Calculations on InGaP2 (P3m1) with PET-OMat-S (machine-learned potential) yield a formation energy of -0.29 eV/atom. Calculations on HgPt3O6 (Cmmm) with PBEsol yield a lowest optical phonon at the zone centre (negative if imaginary) of 71.53 cm⁻¹. Calculations on orthorhombic BTO (uniaxially strained by -1.6% along [100]) with PBE yield a longest distance from Ba to its first shell of neighbours of 3.131 Å and a mean transverse strain of 0.891 %. Calculations on AsGa3N4 (P3m1) with rSCAN yield a calculated smallest direct gap of 0.676 eV. Calculations on monoclinic hafnia ((001) biaxial strain, ε = +2%) with PBE yield an electron effective mass of 1.52 m_e. Calculations on PbCaZr2O6 (P4/mmm) with PBEsol yield a density of 6.255 g/cm³, a mean distance to the nearest neighbour of 2.226 Å, a lattice constant a of 5.823 Å, a lattice constant c of 4.116 Å and a mean distance from the Zr site to its 6 nearest neighbours of 2.059 Å. Calculations on Fe4GdC4 (P42/n) with PBE+U yield a lattice constant a of 7.012 Å and a lattice constant c of 3.587 Å. Calculations on 2H-tungsten diselenide (P63/mmc) ((0001) biaxial strain, ε = +2.4%) with PBE+D3(BJ) yield a calculated smallest direct gap of 1.284 eV. In experiments on WSe2 (P63/mmc), the smallest direct gap is 1.69 eV (as the energy of the A exciton, extrapolated to 0 K, by reflectance contrast spectroscopy, on a flake 20 nm thick). Calculations on Al3PAsSb (Imm2) with PBEsol (remark: without LO-TO splitting) yield a highest zone-center phonon of 400 cm-1. Calculations on SnHfO4 (P-4m2) with PBEsol yield a calculated smallest direct gap of 2.029 eV. With PBEsol0, we obtain for MgHg4SeTe4 (R3m) a calculated band gap of 0.58 eV. With rev-vdW-DF2, we obtain for ScGe2InTe5 (P3m1) a lattice constant a of 4.136 Å, a lattice constant c of 17.71 Å, a density of 5.968 g/cm³, a mean distance to the nearest neighbour of 2.872 Å, a shortest distance from Ge to its first shell of neighbours of 2.812 Å and a longest distance from Ge to its first shell of neighbours of 2.816 Å. With PET-OMat-S (machine-learned potential), we obtain for HgPbS2 (P3m1) a volume of 31.4 Å³/atom. With r2SCAN, we obtain for zinc-blende ScN (F-43m) a calculated band gap of 2.83 eV. Measurements on ScN (Fm-3m) find a band gap of 0.9 eV. Calculations on ordered In0.5Al0.5N (R3m) (under 8 GPa pressure) with PBEsol (remark: without LO-TO splitting) yield a highest zone-center phonon of 763 cm-1. With PET-OMat-S (machine-learned potential), we obtain for PdCoSi2 (P4mm) (remark: without LO-TO splitting) a highest zone-center phonon of 372 cm-1. Calculations on ZnCoTe2 (R3m) with LDA yield a volume of 23.7 Å³/atom. Calculations on ReMn5Pt2 (Amm2) (-0.8% uniaxial strain along [001]) with PBEsol yield a longest distance from Pt to its first shell of neighbours of 2.677 Å and a mean transverse strain of 0.204 %. Calculations on CuNb (Cmcm) with AM05 yield a density of states within about 0.2 eV of the Fermi level of 0.788 states/eV per atom. With rev-vdW-DF2, we obtain for WSeTe (P-6m2) ((0001) biaxial strain, ε = +3%) a volume of 24.0 Å³/atom. With PBE, we obtain for NiAsSe (P213) (under 8 GPa pressure) a volume of 15.8 Å³/atom. Measurements on NiAsSe (P213) at ambient pressure find a volume of 16.66 Å³/atom (diffraction). With LDA, we obtain for L12 AlCu3 (Pm-3m) a calculated band gap of 0.00 eV. With PBEsol, we obtain for CoRuSi4 (R-3m) (under 2.5 GPa pressure) a density of states within about 0.2 eV of the Fermi level of 0.352 states/eV per atom. With PBEsol, we obtain for Co6TiMgC2 (P4/mmm) (uniaxially strained by +1% along [100]) an energy relative to the unstrained cell of 1.222 meV/atom and a uniaxial stress, positive in tension of 3.803 GPa. With PBEsol, we obtain for Ga2In2P3As (R3m) (uniaxially strained by -3% along [0001]) (remark: doubtful: the gap is so narrow that the bands may be inverted) a hole mass (harmonic mean over directions) of 0.135 m_e. Calculations on AuInBr4 (C2/m) with HSEsol yield a calculated smallest direct gap of 1.560 eV. Calculations on AlB3N4 (Imm2) (under 2 GPa pressure) with PBE+D3(BJ) yield a lattice constant a of 2.631 Å, a lattice constant b of 12.58 Å, a lattice constant c of 4.697 Å, a density of 2.466 g/cm³, a mean distance to the nearest neighbour of 1.496 Å and a shortest distance from B to its first shell of neighbours of 1.363 Å. With r2SCAN, we obtain for MnRb2Se2O6 (R-3m) a largest spin moment on one atom of 4.580 μB. With PBE, we obtain for HfZr2O6 (P-3m1) (under 2.5 GPa pressure) a lowest optical phonon at the zone centre (negative if imaginary) of 90.86 cm⁻¹. With HSE03, we obtain for Hg2SrPAs (P4mm) a calculated band gap of 0.00 eV. Calculations on TiO2 (titania) (P42/nmc) with HSE06 yield a calculated band gap of 3.97 eV. Experimentally, TiO2 (phase not stated) has a band gap of 3.2 eV (pure). With WC, we obtain for Ga2InAlO6 (P-3m1) an electron effective mass of 0.23 m_e.